Computed values

Crystal  Symmetry  Functional  Remark  Volume [Å³/atom]  measured
tetragonal TiCoNiAl5  I4mm  r²SCAN+rVV10  -  13  -
monoclinic Ba2ThCu2S5  C2/m  PET-MAD-S 1.6 (machine-learned potential)  -  24  volume = 23.49 Å³/atom (100 K, diffraction)
K2Ag2ZrTe4  C222  PBEsol  -  32  -
triclinic magnesium orthotitanate  P-1  PBEsol  -  12  -
ZnAl2Se4  I-42m  PET-MAD-S 1.6 (machine-learned potential)  -  24  ZnAl2Se4 (I-4): volume = 23.58 Å³/atom (diffraction)
monoclinic Cd4HgS4Te  Cm  PET-MAD-S 1.6 (machine-learned potential)  -  27  -
Cu2Ni3Ge2  R-3m  r²SCAN+rVV10  -  12  -
orthorhombic Y3AuZn2AlGa2  Amm2  BEEF-vdW  -  21  -
tetragonal Cs3KV4N8  P-4m2  MACE-MPA-0 (machine-learned potential)  -  18  -
orthorhombic RbLi2Br2Cl  Imm2  HSE06  -  26  -
Sr2Ca2Zn3  R-3m  PBEsol  -  29  -
orthorhombic Cu3Ag2Zn  Cmmm  PBEsol  -  14  -
tetragonal ZnAl2Se2S2  P-42m  PBEsol  doubtful  22  -
monoclinic RhAg2F8  C2/m  r2SCAN  doubtful: it relaxed to a cell whose proportions differ from the given one's by over 8%  14  -
cubic Ba2UCoO6  Fm-3m  r2SCAN  -  15  -
monoclinic Sc3SeTe2  C2/m  r2SCAN  -  24  -